[r²SCAN+U] orthorhombic Cs2TlNpCl6 [Pmmn]: ⟨V_Bader⟩(Cs) = 41.0 Å3, ⟨V_Bader⟩(Tl) = 32.3 Å3, ⟨V_Bader⟩(Np) = 20.8 Å3, ⟨V_Bader⟩(Cl) = 36.1 Å3
[r2SCAN] MgRh2Sb [Fm-3m]: average Bader charge of Mg = 1.62 e, average Bader charge of Rh = -0.94 e, average Bader charge of Sb = 0.25 e
[r2SCAN] YAl [Pbcm]: width of the hyperbolic frequency range = 0.00 eV, mean imaginary dielectric constant ε₂ due to interband transitions at wavelengths of 800 to 2500 nm = 40
[r2SCAN] tetragonal Co4InSn6 [I-42m]: unscreened plasma frequency = 3.13 eV, root-mean-square Fermi velocity = 3.93 ×10⁵ m/s, ρ_0 × λ = 21.2 ×10⁻¹⁶ Ω m², lowest plasma frequency ω_p = 3.07 eV, plasma frequency along the direction where it is highest = 3.15 eV, ρλ product along the best axis = 20.8 ×10⁻¹⁶ Ω m²
[r2SCAN] monoclinic Ca3CuIrO6 [C2/c]: Cu 3d orbital occupancy per atom = 9.3, occupied Cu 3d band centre relative to the VBM = -3.15 eV, Ir 5d orbital occupancy per atom = 6.7, occupied Ir 5d band centre relative to the VBM = -3.81 eV, O 2p orbital occupancy per atom = 5.2, occupied O 2p band centre relative to the VBM = -3.92 eV
[r²SCAN+rVV10] triclinic C9H14F6N3P [P-1]: energy spacing of the two uppermost valence bands = 0.22 eV
[r2SCAN] Cu3SbS3 [P21/c]: energy above the convex hull = 44 meV atom⁻¹, energy of cohesion = 3.56 eV per atom, ρ = 5.09 g/cm^3, formation energy E_f calculated with spin–orbit coupling (SOC) = -0.262 eV per atom; vs observed: density 5.1 g/cm³ (skinnerite, calculated from X-ray cell), formation enthalpy -189.3 kJ/mol (powder, 298 K, EMF with solid electrolyte)
[r2SCAN] monoclinic Sc2NiGa3 [Cm]: average Bader charge of Sc = 1.53 e, average Bader charge of Ni = -0.97 e, average Bader charge of Ga = -0.70 e
[r2SCAN] Ti2Ta2NbC5 [R3m]: V_zz at the Nb nucleus = -0.38 ×10²¹ V/m², η_Q(Nb) = 0.00, magnitude of e²qQ/h at the Nb site = 2.95 MHz, highest ν_NQR(Nb) = 0.492 MHz
[r2SCAN] hexagonal Mg4RuIrSi2 [P-6m2]: interband part of Im ε(ω) at a photon energy of 0.5 eV = 5.0, interband part of Im ε(ω) at a photon energy of 0.75 eV = 12, interband part of Im ε(ω) at a photon energy of 1 eV = 6.0, interband part of Im ε(ω) at a photon energy of 1.25 eV = 10, interband part of Im ε(ω) at a photon energy of 1.5 eV = 17, interband part of Im ε(ω) at a photon energy of 2 eV = 11
[r2SCAN] cubic Ba2LaAsO6 [Fm-3m]: elastic constant C11 = 260 GPa, elastic constant C12 = 79.6 GPa, elastic constant C44 = 52.1 GPa
[r²SCAN+rVV10] monoclinic CuAmCl6 [C2/m]: magnetic moment per atom = 0.50 Bohr magnetons per atom
[r²SCAN+rVV10] trigonal Pd3PtIn2Te6 [P-3m1]: ρλ along the worst axis = 30.6 ×10⁻¹⁶ Ω m²
[r²SCAN+rVV10] monoclinic SrCaLa2S4 [P2/m]: ⟨V_Bader⟩(Sr) = 18.0 Å3, ⟨V_Bader⟩(Ca) = 13.8 Å3, ⟨V_Bader⟩(La) = 22.7 Å3, ⟨V_Bader⟩(S) = 30.8 Å3
[r2SCAN] CaGd4ON4 [I4/m]: V_zz at the N nucleus = 0.56 ×10²¹ V/m², η_Q(N) = 0.47, magnitude of e²qQ/h at the N site = 0.278 MHz, highest ν_NQR(N) = 0.241 MHz
[r²SCAN+rVV10] triclinic C22H22CoN4O6 [P-1]: calculated minimum direct band gap = 1.52 eV